Formula, Symmetry, System, lab value, Theory, Remark, Calculated band gap [eV]
BaCdOSe, P6₃mc, -, -, HSE06, -, 2.6
AlGaMn₄, Cmmm, -2.4% biaxial strain in the (001) plane, -, HSE06, -, 0.0
Cd3Hg2Zn3S8, P3m1, -2% biaxial strain in the (0001) plane, -, WC, -, 0.5
CH₃Cl, Cmc2₁, at 1.5 GPa, -, revM11, -, 13.0
B₂NP, P4̄m2, -, -, rev-vdW-DF2, -, 0.5
NiO₃Sn, R3̄, -, -, B3LYP, -, 3.4
Ag₃Cl₆CuNa₂, C2, -2.4% biaxial strain in the (100) plane, -, PBEsol, -, 1.0
β-cristobalite O₂Si, I4̄2d, "+2% uniaxial strain along [110], other dimensions held", "unstrained O2Si (quartz, P3121): band gap 9.0 eV (approximate)", sX-LDA, -, 7.3
NaLiIn2Te4, I-4, +3% shear strain between [001] and [100], -, HSE06, -, 2.1
Ag₂Al₂Se₃Te, C2, -2% biaxial strain in the (001) plane, -, HSE06, -, 2.3
CGaMn₄, I422, -, -, MS-B86bl, not the ground state; doubtful, 0.0
S₃Sn₂Te, P3̄m1, "+1% biaxial strain in the (0001) plane, other dimensions held", -, DD-r2SCANH, -, 1.3
InRb₂S₄Sc, P3̄m1, -, -, HSE06, -, 3.1
SrCaCl4, P4/mmm, -, -, GW (G0W0@r2SCAN), -, 7.8
MgHgS2, R-3m, at 2 GPa, -, r²SCAN, -, 1.8
BiGa₂SbSe₈, Cmmm, -, -, HSE06, -, 0.0
HfSn₂V₂Zr, Cmcm, -, -, HSE06, -, 0.0
beta-TaNO, P21/c, -, "band gap 2.4 eV (powder, diffuse reflectance)", HSE06, -, 3.1
Ba₃Sb₂, P3̄m1, -, -, HSE06, -, 0.7
N₅TiW₄, P6̄m2, -, -, PBEsol, -, 0.0
AuCNO, P2₁/m, -, -, DSH, -, 4.2
ZnCuGaAl, Cmme, -, -, HSE06, -, 0.0
GaO₄P, I4̄, +0.5% uniaxial strain along [110], unstrained GaO4P (P3121): band gap 7.1 eV, HSE06, -, 6.9
BaN₂SrZn, I4mm, -, -, N12-SX, -, 1.6
LiO₂Sc, R3̄m, -, -, HSE06, -, 5.3
K₂S₄SnSr, I4̄2m, -, -, QSGW, -, 4.6
h-BN, P6₃/mmc, +1.5% shear strain between [0001] and [1-100], "unstrained BN (hexagonal (α-BN), P63/mmc): band gap 6.0 eV (approximate)", rVV10, -, 4.1
GaIn₂Sb₃, P3m1, -, -, PBE0, -, 0.7
HgTe, P4₂/mnm, -, HgTe (phase not stated): band gap 0.0 eV (zero-gap material), r2SCAN+rVV10, -, 0.0
Br₄FrK₃, Cmmm, -, -, PBEsol+D4+SOC, -, 3.9
Be₂Hg₄Se₅Te, Cm, -4.5% biaxial strain in the (001) plane, -, PBE0, -, 1.6
MgPbP2, I-42d, on the lattice of MgGeP2, -, HSE06, -, 1.5